First-principles data

monoclinic Ge4Si5O18 (space group C2/c, No. 15)
functional: r2SCAN
compression modulus: 28 GPa

wadsleyite (Mg2SiO4)
functional: r2SCAN
compression modulus: 172 GPa
observed: bulk modulus 170 GPa (wadsleyite, single crystal, 298 K, adiabatic, anhydrous, Brillouin scattering)

trigonal PbAs2O6 (space group P-31m, No. 162)
functional: r2SCAN
compression modulus: 130 GPa

orthorhombic NiO2 (space group Pnma, No. 62)
functional: r2SCAN
compression modulus: 170 GPa

HfTiO4 (space group C2/c)
functional: r2SCAN
compression modulus: 233 GPa
observed: HfTiO4 (columbite-type (alpha-PbO2), disordered cations, Pbcn): bulk modulus 147 GPa (ceramic, 300 K, high-pressure x-ray diffraction)

TeSe2 (space group R-3)
functional: r2SCAN
compression modulus: 10 GPa

monoclinic Tl3InTeSe3 (space group Cm, No. 8)
functional: r2SCAN+rVV10
compression modulus: 29 GPa

tetragonal Ca2Y2TeSe3 (space group I4/mmm, No. 139)
functional: r2SCAN
compression modulus: 63 GPa

trigonal ZnSb2O6 (space group P-31m, No. 162)
functional: r2SCAN
compression modulus: 143 GPa

Li4MgZn12Ga12 (space group I-43m)
functional: r2SCAN
compression modulus: 66 GPa

LiNi6O7 (space group R-3)
functional: r2SCAN+U
compression modulus: 190 GPa

trigonal NaIn2S3 (space group P-3m1, No. 164)
functional: r2SCAN
compression modulus: 55 GPa

monoclinic Si3BAs5 (space group C2/m, No. 12)
functional: r2SCAN
compression modulus: 34 GPa

gamma-InSe
functional: r2SCAN+rVV10
compression modulus: 28 GPa
observed: bulk modulus 24 GPa (3-layer polytype, single crystal, single-crystal X-ray diffraction under pressure)

Co2AlGe2 (space group P3m1)
functional: r2SCAN+rVV10
compression modulus: 176 GPa

hexagonal Mg2BiN (space group P6_3/mmc, No. 194)
functional: r2SCAN
compression modulus: 76 GPa